TaLuC$_{2}$ (R$\bar{3}$m) / r2SCAN meta-GGA / G-modulus 183 GPa / E-modulus 434 GPa
K2AgAuTe2 (C2/m) / r2SCAN meta-GGA / enthalpy of formation -0.69 eV/atom
Rb$_{2}$ScH$_{2}$P$_{2}$O$_{6}$Cl (P$\bar{3}$m1) / r2SCAN, of the electrons alone, at long wavelengths / birefringence magnitude 0.064 / index of refraction (n) 1.606
Ga$_{4}$Ru$_{4}$Sc (I4/mmm) / r2SCAN meta-GGA / enthalpy of formation -0.28 eV/atom
VMnS$_{3}$ (P2$_{1}$/m) / r2SCAN meta-GGA / max. atomic moment 3.67 Bohr magnetons / saturation magnetic polarisation J$_{s}$ 0.00 T / magnitude of the spin polarisation of the Fermi-level density of states 0.00 %
SnHfO$_{4}$ (Cmmm) / DD-r2SCANH with spin-orbit coupling / calculated VBM–CBM gap 5.21 eV
CdMgS$_{2}$ (Pmc2$_{1}$), temperature: 300 / Boltzmann equation in PET-MAD, on a structure that the potential relaxed and DFT didn't / average phonon thermal conductivity at 300 K from Boltzmann transport with an ML potential 7.02 W/m·K / lattice thermal conductivity (LTC) along the highest-LTC direction, MLFF-based BTE, 300 K 9.27 W/m·K / lattice thermal conductivity along the least conductive direction at 300 K (BTE, machine-learned potential) 3.70 W/m·K / highest-to-lowest directional ratio of lattice thermal conductivity κ$_{l}$ at 300 K obtained by solving the BTE with a machine learning potential (MLP) 2.51 / mean lattice contribution to the thermal conductivity at 300 K with all elements monoisotopic (Boltzmann equation, machine-learnt potential) 7.28 W/m·K / average phonon broadening relative to mode frequency at 300 K from the BTE with a machine-learning force field 1.01 %
Li$_{2}$Te (dilithium telluride) (P4/nmm) / r2SCAN meta-GGA / volumetric mass density 3.62 g/cm^3 / energy above the convex hull of competing phases 64 meV/atom / cohesion energy 2.94 eV/atom [observed: Li2Te (Fm-3m): cohesive energy 2.97 eV per atom (heats of formation); Li2Te (fluorite, Fm-3m): density 3.39 g/cm³ (X-ray)]
Ga$_{4}$InMg$_{2}$ (Imm2) / r2SCAN meta-GGA / cell volume per atom 19.9 Å^3/atom
HfO$_{4}$Se (C2/c) / HSE06 hybrid DFT / calculated VBM–CBM gap 5.52 eV
Fe$_{3}$Ta$_{3}$O (Fd$\bar{3}$m) / Meep, on r2SCAN / WGP ER (λ = 365 nm) 34.0 dB / optical transmission through the wire-grid polarizer (WGP) at 365 nm 65 %
SnGeTe$_{2}$ (R3m) / phonons at Γ and the response to a field (r2SCAN) / static dielectric constant ε$_{s}$ (AMSET input) 23.6 / polar phonon effective energy ħω_eff 20 meV
Cu$_{2}$Sr$_{4}$O$_{7}$ (P2$_{1}$/c) / r2SCAN's bands fitted to HSE06's (with spin-orbit coupling) / SOC-included HSE06 gap of the input bands 2.21 eV
wurtzite indium(III) nitride (P6$_{3}$mc) / HSE06 hybrid DFT / HSE06 maximum zone-center phonon frequency without the non-analytical term correction 591 cm-1 [observed: InN (F-43m): highest zone-centre phonon 457 cm⁻¹ (film, Raman scattering)]
Be$_{3}$BaO$_{4}$ (P$\bar{6}$2c) / r2SCAN meta-GGA / volumetric mass density 4.39 g/cm^3 / energy above the convex hull of competing phases 9 meV/atom / cohesion energy 6.04 eV/atom
MoNiB (Pnma) / r2SCAN meta-GGA / cell volume per atom 10.2 Å^3/atom
GeSe (Pnnm) / r2SCAN+rVV10 / G-modulus 19 GPa / E-modulus 47 GPa
Cd$_{3}$HgAs$_{2}$I$_{3}$ (Pbca) / HSE06 hybrid DFT / calculated smallest direct gap 1.99 eV / calculated fundamental gap including spin–orbit effects 1.96 eV / volumetric mass density 6.08 g/cm^3 / energy above the convex hull of competing phases 8 meV/atom
GaCsTe$_{2}$ (C2/c) / r2SCAN+rVV10 / volumetric mass density 4.77 g/cm^3 / energy above the convex hull of competing phases 29 meV/atom / cohesion energy 3.05 eV/atom
NbZr$_{2}$GaO$_{8}$ (I$\bar{4}$2m) / r2SCAN, for one domain at 0 K / abs(d$_{33}$) 0.0 pC/N
WO$_{3}$ (tungstic oxide) (P6$_{3}$), temperature: 300 / HSE06 hybrid DFT / phonon thermal conductivity in the direction of highest conductivity at 300 K from HSE06 Boltzmann transport calculations 10.21 W/m·K / HSE06-BTE average κ$_{lat}$ at 300 K with no isotope scattering 8.09 W/m·K / relative weight of the four-phonon channel in the scattering of phonons that carry heat, from HSE06-based Boltzmann transport at 300 K 5.5 % / cutoff MFP giving half of the total lattice thermal conductivity at 300 K by the BTE with the HSE06 hybrid functional 15.7 nm / a-axis lattice thermal conductivity at 300 K (BTE, HSE06) 6.94 W/m·K / lattice thermal conductivity κ$_{b}$ at 300 K from HSE06 BTE calculations 6.94 W/m·K
Sc$_{2}$LaBaTlSe$_{2}$S$_{4}$(010) slab (Cc) / r2SCAN meta-GGA / specific surface energy 0.46 J m⁻²
Sr2RhO4 (I41/acd) / r2SCAN meta-GGA (remark: the magnetic order is undecided) / max. atomic moment 0.52 Bohr magnetons / saturation magnetic polarisation J$_{s}$ 0.12 T / magnitude of the spin polarisation of the Fermi-level density of states 100 % / energy of the lowest non-ferromagnetic order relative to the ferromagnetic state 1 meV per magnetic atom
Re$_{3}$V$_{5}$Th$_{2}$Lu$_{6}$B$_{32}$ (Pm) / r2SCAN meta-GGA / volumetric mass density 9.14 g/cm^3 / DOS at the Fermi level 0.11 per eV per atom
La3PS2 (Immm) / r2SCAN meta-GGA / volumetric mass density 5.38 g/cm^3 / energy above the convex hull of competing phases -3 meV/atom / cohesion energy 5.79 eV/atom / DOS at the Fermi level 0.42 per eV per atom
LuBi3O6 (R3) / r2SCAN meta-GGA / volumetric mass density 9.52 g/cm^3 / energy above the convex hull of competing phases 70 meV/atom / cohesion energy 4.68 eV/atom
Zn$_{4}$MgS$_{5}$ (Cmc2$_{1}$) / r2SCAN+rVV10 / enthalpy of formation -1.10 eV/atom
GaInAg$_{2}$Te$_{2}$Se$_{2}$(10$\bar{1}$) slab (P1) / r2SCAN meta-GGA / specific surface energy 0.30 J m⁻²
V$_{2}$TiO$_{6}$ (Amm2) / r2SCAN+U / calculated VBM–CBM gap 0.83 eV
6H-SiC (P63mc), (21-30) surface / r2SCAN meta-GGA / specific surface energy 3.30 J m⁻² [observed: SiC (hexagonal, P63mc): mean surface energy 3 J/m²]
AlAu$_{5}$Ba$_{10}$ (Fmm2) / r2SCAN meta-GGA / G-modulus 6 GPa / E-modulus 16 GPa
Sc$_{6}$Zr$_{2}$HC$_{6}$O (Fm$\bar{3}$m) / DFT (PBEsol) / enthalpy of formation -1.04 eV/atom